compound, space group, lab value, theory, volume per atom [Å³/atom]
cubic zirconium carbide, -, "volume 12.98 Å³/atom (298 K, diffraction)", DFT (LDA), 12
Cr2AlC MAX phase, P63/mmc, -, DFT-PBEsol, 11
Cd2ZnTe2Se, "Cc, No. 9", -, r²SCAN+rVV10, 30
TeSeO4, Ima2, TeSeO4 (P1): volume 15.14 Å³/atom (diffraction), r²SCANh, 16
Zr8Ge7OsO32, "C2, No. 5", -, PBE0, 10
Hg2GeSiP4, "I-4, No. 82", -, DFT-HSE06, 22
SbTe16Se7O56, "Cm, No. 8", -, HSE06+D3, 15
ZnTeF6, R-3, -, r²SCAN+rVV10, 14
TlCaF3, "R3m, No. 160", -, DFT-r2SCAN, 18
AgUBr6, "C2, No. 5", -, r²SCAN+rVV10, 31
La7Ti8MoSb8O48, P312, -, r²SCANh, 13
Np3Te4, "I-43d, No. 220", volume 29.71 Å³/atom (diffraction), r²SCAN+rVV10, 30
ZnInAsS, "R3m, No. 160", -, r²SCAN+rVV10, 24
Pb2Bi2Se5, "P-3m1, No. 164", -, HSE06+D3, 28
2H-tungsten ditelluride, -, -, r²SCAN+D4, 26
Be16PbSi15As16P16, "P1, No. 1", -, r²SCANh, 18